Calculated properties

According to PBEsol, potassium lutetium iron chloride (KLuFeCl$_6$) (P312, No. 149) has a magnetic moment of 0.44 μB/atom. At the TM level, pyrite-type MgO$_2$ shows a volume of 9.4 Å³/atom. According to r²SCAN, Ge3Sn2SiN8 (Pm) has a volume of 13.3 Å³/atom. According to PBEsol, FeMn3Ni3 (R3m) (+1.6% uniaxial strain along [0001], other dimensions held) has a density of states within about 0.2 eV of the Fermi level of 1.548 states/eV per atom, an energy relative to the unstrained cell of 4.141 meV/atom and a uniaxial stress, positive in tension of 7.805 GPa. According to PBEsol, strontium iridium indium oxide (Sr$_2$IrInO$_6$) (C2/m, No. 12) (remark: doubtful) has a spin polarisation near the Fermi level of -74.48 %. At the PBEsol level, ordered Sr$_{0.25}$Ca$_{0.75}$Cu (P3m1, No. 156) (under uniaxial strain of -2% in the [1$\bar{1}$00] direction) shows a density of states within about 0.2 eV of the Fermi level of 0.552 states/eV per atom, an energy relative to the unstrained cell of 1.988 meV/atom and a uniaxial stress, positive in tension of -1.125 GPa. According to LDA, MnBO$_3$ (R$\bar{3}$c, No. 167) has a magnetic moment of 0.78 μB/atom. At the PBEsol+SOC level, intermetallic MoRh (P4/mmm, No. 123) (biaxially strained by -1.6% in the (001) plane) shows a calculated band gap of 0.00 eV. As measured, unstrained MoRh (phase not stated) has a band gap of 0 eV (a metal, no gap). At the HSEsol+SOC level, ZnSnSb2 (I-42d) shows a volume of 30.7 Å³/atom. At the OFR2 level, bcc Fe (biaxially strained by +3% in the (110) plane) shows a volume of 11.3 Å³/atom. As measured, unstrained Fe (Im-3m) has a volume of 11.64 Å³/atom (10 K, diffraction). According to r²SCAN, titanium niobium chromium nitride (Ti$_2$Nb$_3$CrN$_6$) (P3m1, No. 156) (cell parameters taken from Hf$_2$Nb$_3$CrN$_6$) has a magnetic moment of 0.22 μB/atom. At the PBEsol level, MgWO4 (I41/a) shows a formation energy of -2.40 eV/atom. Experimentally, MgWO4 (P2/c) has a formation enthalpy of -1516 kJ/mol, or -2.619 eV/atom (298 K). According to r²SCAN, calcium iridium bismuth oxide (Ca$_2$IrBiO$_6$) (R$\bar{3}$, No. 148) has a calculated band gap of 0.00 eV. At the optB88-vdW level, zirconium manganese oxide (ZrMnO$_4$) (P2$_1$/c, No. 14) (cell parameters taken from TiMnO$_4$) shows a magnetic moment of 0.00 μB/atom. At the r2SCAN+rVV10 level, C$_4$H$_{16}$Cl$_4$FeN$_2$ (P2$_1$/c, No. 14) (at p = 1 GPa) shows a largest spin moment on one atom of 3.471 μB. At the SevenNet-0 (machine-learned potential) level, TlZr<sub>2</sub>N MAX phase shows a lowest optical phonon at the zone centre (negative if imaginary) of 30.55 cm⁻¹. According to r²SCAN, intermetallic NiCoAl$_4$ (P3m1, No. 156) has a reflectance at 589 nm of 64.33 %, a refractive index at 589 nm of 2.484, an extinction coefficient at 589 nm of 3.964, a refractive index at 193 nm of 0.785 and an extinction coefficient at 193 nm of 2.340. According to PBEsol, barium lutetium copper sulfide (BaLuCuS$_3$) (Cmcm, No. 63) has a median energy of the optical transitions of 5.335 eV. According to r²SCAN, intermetallic Ir$_3$RhAl$_4$ (P2/m, No. 10) has a calculated band gap of 0.00 eV. According to HSE06, Mg2SnSiN4 (I-42m) (+1% uniaxial strain along [001]) has an onset of strong absorption (10 per μm) of 4.727 eV, a reflectance at 589 nm of 13.40 %, a refractive index at 589 nm of 2.155, an extinction coefficient at 589 nm of 0.000, a refractive index at 193 nm of 2.460 and an extinction coefficient at 193 nm of 1.071. According to r²SCAN, La2NiCuSi4 (Amm2) (+2.4% biaxial strain in the (001) plane) has a volume of 18.8 Å³/atom. At the M05 level, F6 K2 La1 Na1 (I4/m) shows a calculated smallest direct gap of 9.267 eV. According to HSE06, PtNi2Ge4 (R-3m) (-1.2% biaxial strain in the (0001) plane) has a density of states within about 0.2 eV of the Fermi level of 0.254 states/eV per atom, an energy relative to the unstrained cell of 4.073 meV/atom and a mean in-plane stress, positive in tension of -3.639 GPa. According to HSE12, intermetallic TaMnPd$_6$ (P4/mmm, No. 123) (at p = 10 GPa) has a magnetic moment of 0.59 μB/atom.